Computed values

| Formula | Space group | Method | Remark | Result | experiment |
|---|---|---|---|---|---|
| TcSi | No. 221 | r2SCAN+rVV10 | - | ρ 8.22 g/cm³; energy relative to competing phases 95 meV/atom; E_coh 6.17 eV per atom; density of states at the Fermi level 0.62 per eV per atom | TcSi (P213): density 7.848 g/cm³ (X-ray) |
| PdMnLa₂O₆ | No. 14 | r2SCAN+U | - | cell volume per atom 12.6 Å^3/atom | - |
| GaCl (gallium(I) chloride) | No. 225 | PBE | - | net magnetic moment μ 0.00 μB/atom | - |
| CsI₃ (caesium triiodide) | No. 63 | PBE | - | theoretical VBM–CBM gap 1.13 eV | CsI3 (Pnma): band gap 1.79 eV (single crystal) |
| IrMgLaSi₂ | No. 129 | PBE | - | ρ 6.83 g/cm³; energy relative to competing phases -24 meV/atom; E_coh 5.22 eV per atom; density of states at the Fermi level 0.41 per eV per atom | - |
| Na2C2 | C2/m | r2SCAN | - | ρ 1.60 g/cm³; energy relative to competing phases 152 meV/atom | Na2C2 (I41/acd): density 1.575 g/cm³ (288 K) |
| SrTlF₃ | No. 161 | r2SCAN+rVV10 | - | net magnetic moment μ 0.00 μB/atom | - |
| Al₃Y₃Si₂B | No. 189 | r2SCAN | - | ρ 4.16 g/cm³; E_coh 4.80 eV per atom; density of states at the Fermi level 0.398 per eV per atom | - |
| NbI₂Br₃ | No. 194 | HSE06 | - | theoretical Eg^dir 2.16 eV | - |
| Fe₃O₄ (triiron tetraoxide) | No. 51 | r2SCAN+U | the magnetic order is undecided | largest atomic magnetic moment 3.91 μB; saturation magnetic polarisation Js 0.60 T; E(lowest non-FM order) − E(FM) -158 meV per magnetic atom | Fe3O4 (Fd-3m): ordered moment 3.6 μB (single crystal, for Fe, 298 K, B (octahedral) site, possibly 1.2% Ti, room temperature uncertain), saturation magnetisation 0.603 T (bulk value) |
| FeRaO₃ | No. 164 | r2SCAN+U | - | net magnetic moment μ 0.00 μB/atom | - |
| CaTiS2 | R-3m | PBEsol | - | ρ 3.57 g/cm³; density of states at the Fermi level 0.61 per eV per atom | - |
| Pt₃Cs₂Te₂O₁₂ | No. 2 | r2SCAN | - | net magnetic moment μ 0.00 μB/atom | - |
| RuRe₃Y₂ | No. 63 | r2SCAN | - | ρ 12.63 g/cm³; E_coh 6.43 eV per atom; density of states at the Fermi level 0.826 per eV per atom | - |
| Co₄Y₂Ba₂O₁₁ | No. 123 | r2SCAN | - | theoretical VBM–CBM gap 0.00 eV | - |
| DyPdTl | P-62m | PBE | 4f moments left out | net magnetic moment μ 0.00 μB/atom | - |
| Nb₃KO₆ | No. 182 | r2SCAN+rVV10 | - | heat of formation -2.62 eV per atom | - |
| Mn₂(SO₄)₃ (dimanganese trisulfate) | No. 2 | r2SCAN+U | - | ρ 3.04 g/cm³ | Mn2(SO4)3 (phase not stated): density 3.24 g/cm³ (specific gravity) |
| Mg2GeSe4 | Pnma | HSEsol | - | theoretical Eg^dir 2.54 eV; ρ 4.43 g/cm³; energy relative to competing phases -21 meV/atom | band gap 2.02 eV (orthorhombic, single crystal) |
| Y3Co3Sb4 | Fdd2 | r2SCAN | - | heat of formation -0.64 eV per atom | - |
| Sn₄SrK₂ | No. 140 | HSE06 | - | theoretical VBM–CBM gap 0.00 eV | - |
| Fe₂O₃ (diiron trioxide) | No. 194 | r2SCAN+U | - | cell volume per atom 10.7 Å^3/atom | Fe2O3 (R-3c): volume 10.04 Å³/atom (diffraction) |
| Be₂ZnTe₃ | No. 44 | r2SCAN+rVV10 | - | incompressibility 58 GPa | - |
| CaSb2O4 | R-3m | r2SCAN+rVV10 | - | net magnetic moment μ 0.00 μB/atom | - |